monoclinic FeO$_5$PSr [No. 5] / PBE+U / ΔH$_f$ -2.64 eV/atom
rhombohedral ordered Ge$_{1.5}$Si$_{1.5}$N$_4$ [No. 146] / RPBE (remark: doubtful: it includes the strain energy of another functional's geometry) / ΔH$_f$ -0.30 eV/atom
monoclinic CSi [No. 8] / r²SCAN / ΔH$_f$ 0.35 eV/atom; vs experiment: CSi (F-43m): formation enthalpy -73.1 kJ/mol (give or take 0.033, at 298 K)
Li2Zn2GaSb [Pm] / r²SCAN+rVV10 (remark: doubtful: it includes the strain energy of another functional's geometry) / ΔH$_f$ -0.28 eV/atom
cubic ordered AlSb$_{0.75}$P$_{0.25}$ [No. 215] / PBEsol / ΔH$_f$ -0.18 eV/atom
rutile WO2 [P42/mnm] / PBEsol / ΔH$_f$ -1.97 eV/atom; vs experiment: WO2 (P21/c): formation enthalpy -570 kJ/mol, or -1.97 eV/atom (298 K)
monoclinic Bi$_4$CrMo [No. 5] / revTPSS (remark: doubtful: it includes the strain energy of another functional's geometry) / ΔH$_f$ 0.38 eV/atom
trigonal ordered In$_{0.5}$Ga$_{0.5}$P [No. 156] / PW91 / ΔH$_f$ -0.30 eV/atom